DFT results

Q: What does LDA+SOC give for hexagonal Cs2AgAuSe2 (space group P-6m2)?
A: The energy of formation is -0.7 eV per atom.

Experimentally, CoPt (P4/mmm) has a formation enthalpy of -25 kJ/mol (thermochemical compilation).
Q: What does GGA-PBEsol give for orthorhombic CoPt (space group Amm2)?
A: The energy of formation is 0.0 eV per atom.

Task: estimate the SevenNet-0 (machine-learned potential) result for cubic Zn2AgS4 (space group Fd-3m).
Answer: energy of formation -0.1 eV per atom

Q: What does rev-vdW-DF2 give for orthorhombic HNiTe2 (space group Pmn2_1)?
A: The energy of formation is 0.0 eV per atom.